Calculated properties

crystal; space group; case; experiment; theory; remark; result
Al3 B1 N6 Sc2; R3, no. 146; +3% biaxial strain in the (0001) plane; -; HSE; -; computed E_g 3.93 eV
C8H12S4; P-1, no. 2; at 4.5 GPa; -; mBEEF; -; electron effective mass 1.59 m_e
gamma-MoC; P-6m2, no. 187; -; -; HSE; -; volume per atom 10.1 Å3/atom
Al2 C1 Hf6; Fm-3m, no. 225; -; -; SevenNet-0 (machine-learned potential); -; lowest zone-centre optic mode frequency (negative when imaginary) 30.93 1/cm
Cl2 H1 K1; R-3m, no. 166; -; -; BEEF-vdW; -; volume per atom 32.1 Å3/atom
Cu1 Ge1; Immm, no. 71; -; -; optB88-vdW; -; computed E_g 0.00 eV
α-TiAu; -; +1% biaxial strain in the (001) plane; unstrained TiAu (P4/nmm): a = 3.335, c = 6.028 Å; r²SCAN; -; "lattice constant a 3.361 Å; c lattice constant 6.019 Å; mass per unit volume 11.96 g cm⁻³; mean nearest-neighbour (NN) spacing 2.732 Å; minimum first-shell distance around Ti 2.732 Å; longest center-to-vertex distance in the Ti coordination polyhedron 3.361 Å"
B1 Mg3 N3; P4/mmm, no. 123; +1% biaxial strain in the (001) plane; -; TASK; -; median energy of optical excitations 9.186 eV
Hg1 Pb3 S2 Se2; R3m, no. 160; -; -; r²SCAN; -; computed E_g 0.72 eV
Al1 In3 Mn6 Sn2 Zr1; P-6m2, no. 187; spins ferromagnetic; -; r²SCAN; -; magnetization M 1.20 μB/atom
C6H3Cl3; C2/c, no. 15; -; -; HSE06+D3; -; electron effective mass 4.33 m_e
Y3Sc2In2N7; I4/mmm; -; -; PET-OMat-S+D3(BJ) (machine-learned potential); -; ΔH_f -1.35 eV per atom
Ag1 Cu2 Ga5; Cm, no. 8; -; -; GGA-PBEsol; -; ΔH_f -0.02 eV per atom
Fe2 Ni5 Pd2; C2/m, no. 12; +3% biaxial strain in the (010) plane; -; GGA-PBEsol; -; "lattice constant a 11.08 Å; unit-cell edge length b 3.427 Å; c lattice constant 5.914 Å; mass per unit volume 9.624 g cm⁻³; mean nearest-neighbour (NN) spacing 2.462 Å; minimum first-shell distance around Fe 2.411 Å"
Cd4 Mn6 S3 Se6 Te1; Pm, no. 6; spins ferromagnetic; -; r²SCAN; -; ΔH_f -0.83 eV per atom
C1 Se2; Pa-3, no. 205; at 3 GPa; -; vdW-DF2; -; harmonic average of the effective mass of holes over crystal directions 0.901 m_e
Mg4Nb2O9; P63/m; -; -; GGA-PBEsol; -; electron effective mass 1.03 m_e
C2 Hf2 N1 V1; Imm2, no. 44; -; -; AM05; -; electronic DOS in a window of about ±0.2 eV centered on the Fermi energy 0.404 states/eV per atom
Mn1 O6 Pb2 W1; P21/c, no. 14; -; -; CHGNet 0.3.0 (machine-learned potential); not the ground state; compression modulus 105 GPa
F3 Ga1 Ta1; Pm-3m, no. 221; -; -; SevenNet-l3i5 (machine-learned potential); doubtful: the cell is unstable against strain in DFT; "elastic stiffness coefficient c11 178.2 GPa; elastic stiffness coefficient c12 43.84 GPa; elastic stiffness coefficient c44 -13.14 GPa"
C1 Nb1; P63/mmc, no. 194; -; C1 Nb1 (cubic, Fm-3m): formation enthalpy -33.6 kcal/mol; r²SCAN; -; ΔH_f -0.68 eV per atom
Au2 Ba1 Mg2; I4/mmm, no. 139; -; -; DFT-LDA; -; volume per atom 23.7 Å3/atom
As2 O10 P1 Ta1; Fmmm, no. 69; at 8 GPa; -; GGA-PBEsol; -; volume per atom 9.5 Å3/atom
chalcopyrite CuInSe2; -; +1.8% shear strain between [001] and [100]; unstrained CuInSe2 (chalcopyrite, I-42d): band gap 1.04 eV (single crystal, 300 K, spectroscopic ellipsometry); HSE; -; computed E_g 0.74 eV
Fe1 In1 Ru1 Ta1; F-43m, no. 216; -; -; HSE; -; volume per atom 15.0 Å3/atom
Ge1 Pb1 Si1; P-3m1, no. 164; -; -; HSE; -; volume per atom 26.5 Å3/atom
InGa2AlAs4; P-42m; -; -; PET-MAD-S 1.6 (machine-learned potential); -; compression modulus 62 GPa
Bi2 Ge1 O5; Cmc21, no. 36; -2.4% uniaxial strain along [010]; -; GGA-PBEsol; -; "harmonic average of the effective mass of holes over crystal directions 1.456 m_e; ΔE vs. the undeformed cell 2.715 meV per atom; σ (uniaxial, tension positive) -2.426 GPa"
F5 W1; C2/m, no. 12; -; -; rev-vdW-DF2; -; computed E_g 0.00 eV
ZrPd2RuSi4; Pm; -; -; MACE-MPA-0 (machine-learned potential); -; ΔH_f -0.54 eV per atom
Pd1 Pt1 Si2; P4mm, no. 99; +1% uniaxial strain along [100], other dimensions held; -; HSE03; -; "electronic DOS in a window of about ±0.2 eV centered on the Fermi energy 0.150 states/eV per atom; ⟨v_F⟩ 8.759 10⁵ m/s; ΔE vs. the undeformed cell 0.832 meV per atom; σ (uniaxial, tension positive) 1.950 GPa"
Fe5 Ga1 Ge1 Mn1; Amm2, no. 38; +1.5% uniaxial strain along [010]; -; r²SCAN; -; "electronic DOS in a window of about ±0.2 eV centered on the Fermi energy 0.600 states/eV per atom; spin polarisation near the Fermi level -30.69 %; highest spin magnetic moment among all atomic sites 2.751 Bohr magnetons"